Simulation summary

Within DFT-PBEsol, CaLa2O2 (I4/mmm) is found to have a DOS near E_F (about ±0.2 eV) of 1.046 states/eV per atom, an isotropic shear modulus μ (Hill approximation) of 15.95 GPa, a VRH-averaged elastic modulus E of 40.70 GPa, a C11 of 77.11 GPa, a C12 of 13.51 GPa and a C13 of 18.04 GPa.
Within r2SCAN+D3(BJ), the (001) facet of Y2Ta2C3 (yttrium tantalum carbide) (C2/m, No. 12) (5.4 Å slab) is found to have a DOS near E_F (about ±0.2 eV) of 0.628 states/eV per atom.
The (100) facet of Ni-Au-In compound NiAu2In (I4/mmm, No. 139) (6.1 Å slab) was studied in DFT (r2SCAN), where its DOS near E_F (about ±0.2 eV) equals 0.584 states/eV per atom.
The (10-10) facet of Ba-Pt-In-Sn compound Ba2Pt4InSn (P-3m1, No. 164) (8.0 Å slab) was studied in HSE12 (remark: doubtful), where its DOS near E_F (about ±0.2 eV) equals 0.281 states/eV per atom.
The (11-20) surface of Ti2ZrMoC4 (R3m) (4.7 Å film) was studied in DFT-PBEsol, where its DOS near E_F (about ±0.2 eV) equals 0.507 states/eV per atom.
The (11-20) surface of WCoNi2Si5 (P3m1) (3.7 Å film) was studied in DFT (r2SCAN), where its DOS near E_F (about ±0.2 eV) equals 0.592 states/eV per atom.
Within PBEsol+SOC, the U-Au-Sn compound UAuSn (P63/mmc, No. 194) is found to have a DOS near E_F (about ±0.2 eV) of 1.637 states/eV per atom, a maximum spin magnetic moment on a single atom of 2.312 Bohr magnetons and a maximum absolute local orbital moment of 1.336 Bohr magnetons. Measurements on UAuSn (alloy, P63/mmc) find an ordered moment of 1.1 μB (for U, neutron powder diffraction).
Within DFT (r2SCAN), the (0001) surface of Ta2W3 (R-3m) (13.9 Å film) is found to have a DOS near E_F (about ±0.2 eV) of 0.767 states/eV per atom.